Simulation summary

DFT (r2SCAN) run on Zr8Al4C11 (R-3m, no. 166) finished: density ρ = 5.57 g/cm³, formation energy ΔE_cp relative to the most competing phases = 23 meV/atom, crystal binding energy relative to isolated atoms = 7.01 eV per atom, total DOS at the Fermi energy = 0.13 per eV per atom
hybrid DFT (HSE06) run on Mg2SnGeSb4 (I-4, no. 82) finished: theoretical minimum direct energy gap = 0.94 eV
DFT (r2SCAN) run on Cs8Te (I4/m), (210) surface (remark: perhaps lowered by a distortion) finished: surface energy γ = 0.07 J m-2
hybrid DFT (HSE06) run on xenotime-type scandium orthoarsenate finished: theoretical bandgap = 6.00 eV
hybrid DFT (HSE06) run on Pb4Zr3TiO12 (R3m) finished: theoretical bandgap = 4.02 eV
Boltzmann equation in r2SCAN+rVV10 run on Al4SnSb2Te (I-4, no. 82), temperature: 300 finished: r²SCAN+rVV10 κ_l,avg at T = 300 K = 26.1 W/m-K, smallest eigenvalue of the κ_L tensor at 300 K (r2SCAN-BTE) = 24.04 W/m-K, anisotropy factor κ_lat(max)/κ_lat(min) at T = 300 K from the BTE with the r2SCAN meta-GGA = 1.13, r2SCAN Boltzmann-equation mean phonon linewidth relative to frequency at 300 K = 0.47 %, ratio of coherence conductivity κ_c to total lattice thermal conductivity κ_L at 300 K (BTE with the r2SCAN functional) = 0.42 %
DFT (r2SCAN) run on beta-domeykite (copper(I) arsenide) (P63cm, no. 185) finished: density ρ = 8.27 g/cm³, formation energy ΔE_cp relative to the most competing phases = 70 meV/atom, crystal binding energy relative to isolated atoms = 3.57 eV per atom, total DOS at the Fermi energy = 0.19 per eV per atom [measured: Cu3As (cubic, I-43d): density = 8 g/cm³]
DFT (r2SCAN) run on Ga2Se5 (I4/m, no. 87), (110)-oriented surface finished: VBM depth below vacuum = 5.79 eV
DFT (r2SCAN) run on CuAlGeSiN4 (Pc) finished: magnetic moment per atom = 0.00 μB per atom
DFT (r2SCAN) run on SiB (P63/mmc, no. 194) finished: atomic volume = 10.3 A^3/atom
DFT (r2SCAN) run on cubic zinc monosulfide finished: magnetic moment per atom = 0.00 μB per atom
HSE06, on the structure from r2SCAN+U run on orthorhombic perovskite lanthanum vanadium trioxide finished: optical permittivity ε_opt = 5.10
DFT (r2SCAN) run on bismuth(III) fluoride (R-3c, no. 167) finished: atomic volume = 23.1 A^3/atom [measured: BiF3 (Fm-3m): volume = 12.10 Å³/atom (295 K, diffraction)]
r2SCAN+U run on Mn2PdO6 (P-31m, no. 162) finished: atomic volume = 9.5 A^3/atom
DFT (r2SCAN) run on TaAlC2 (I-42d, no. 122) finished: magnetic moment per atom = 0.00 μB per atom
r2SCAN+rVV10 run on K3Bi2InS6 (P-3m1) finished: atomic volume = 25.7 A^3/atom